DFT results

Formula, Symmetry, Case, experiment, Method, Remark, Result
wurtzite GaAs, P63mc, -0.75% uniaxial strain along [11-20], "GaAs (P63mc): highest zone-centre phonon 267 cm⁻¹ (nanostructure, Raman scattering at room temperature)", r2SCAN, without LO-TO splitting, highest Γ-point phonon frequency 273 cm^-1
ordered Ge1.5Si1.5N4, "Imm2, orthorhombic", -, -, PBE0@PBE, -, calculated E_gap 4.1 eV
Mg4CuO5, "I4/mmm, tetragonal", -, -, LDA, -, average volume per atom 9 Å³ per atom
ZrHf2S4Se2, P3m1, -0.5% biaxial strain in the (0001) plane, -, PBE0, -, calculated E_gap 1.7 eV
NaLiAs2Se4, Cm, -, -, PBEsol, -, shortest As nearest-neighbour distance 2.332 Å; longest As bond length in the first coordination shell 2.796 Å
Nb2AlC MAX phase, -, +0.75% (0001) biaxial strain, -, PBE, -, relative change in the (0001) interplanar spacing -0.590 %
PtSSe, -, "sheet, +0.8% biaxial strain in its plane", -, SevenNet-0 (machine-learned potential), -, softest optical mode frequency at q = 0 (negative if unstable) 119.3 cm^-1
ordered Sn0.125Ge0.875, "R3m, rhombohedral", +1.5% (0001) biaxial strain, -, GFN1-xTB (tight binding), -, average volume per atom 26 Å³ per atom
Li2TaNbO6, "R-3, rhombohedral", "under biaxial strain of +3.6% in the (0001) plane, other dimensions fixed", -, PBE0@PBE, -, calculated smallest direct gap 5.290 eV
PbHgS2, "R-3m, rhombohedral", external pressure of 8 GPa, -, r2SCAN, -, average volume per atom 21 Å³ per atom
K4CdP2, "R-3m, rhombohedral", +0.8% strain applied along the [11-20] axis, -, PBEsol, doubtful, mean high-frequency relative permittivity 4.979; direction-averaged n(0) 2.231
LiHNb2O6, "R3, rhombohedral", -, -, PBE, without LO-TO splitting, highest Γ-point phonon frequency 1231 cm^-1
wurtzite InN, P63mc, -, "Vickers hardness 11.2 GPa, Debye temperature 660 K (calorimetric, fit over narrow temperature range, heat capacity Debye fit); InN (P63mc): C44 55 GPa (film, grazing-incidence inelastic x-ray scattering)", PBE+D3, doubtful, second-order elastic constant C44 46.26 GPa; νH 0.320; empirical-model Hv 7.950 GPa; longitudinal wave speed cL in a polycrystal 5.409 km/s; transverse sound velocity vt of the polycrystalline aggregate 2.782 km/s; θD from the mean sound velocity 370.2 K
ordered Sn0.5Ge0.5Se, "Pmn21, orthorhombic", -, -, GLLB-SC, -, calculated E_gap 1.0 eV
ordered Si0.5Ge0.5, "Pmma, orthorhombic", -, -, PBE, -, softest optical mode frequency at q = 0 (negative if unstable) 100.1 cm^-1
MnCo3Ni, "R3m, rhombohedral", -, -, PBEsol, -, electronic DOS in a window of about ±0.2 eV centered on the Fermi energy 1.327 states/eV per atom; electron spin polarization in an energy window around EF -24.18 %; maximum spin magnetic moment on a single atom 1.561 μB
Pb4SnS3Te2, "I4mm, tetragonal", -, -, LDA, -, enthalpy of formation -0.4 eV atom⁻¹
Sr2HfTiO6, C2/m, -, -, optB88-vdW, -, average volume per atom 13 Å³ per atom
FePtB2, "Imma, orthorhombic", using the FeNiB2 cell parameters, -, PBE, -, magnetic moment 0.1 Bohr magnetons per atom
TaV2MoO6, "R3, rhombohedral", -, -, PBE, -, enthalpy of formation -2.1 eV atom⁻¹
Mg2TiSiO6, "R3, rhombohedral", -0.8% (10-10) biaxial strain, -, r2SCAN, -, average volume per atom 9 Å³ per atom
WSbBr, "P-6m2, hexagonal", -, -, PBE+D3(BJ), -, electronic DOS in a window of about ±0.2 eV centered on the Fermi energy 0.741 states/eV per atom
CdTiCl6, -, "atomically thin sheet, strained +2.4% along both in-plane axes", -, PBE, -, electron affinity χ 6.0 eV
TiNbO4, "I-4m2, tetragonal", "uniaxial ε_[001] = +4.5%, ε⊥ = 0", -, PBEsol, -, magnetic moment 0.1 Bohr magnetons per atom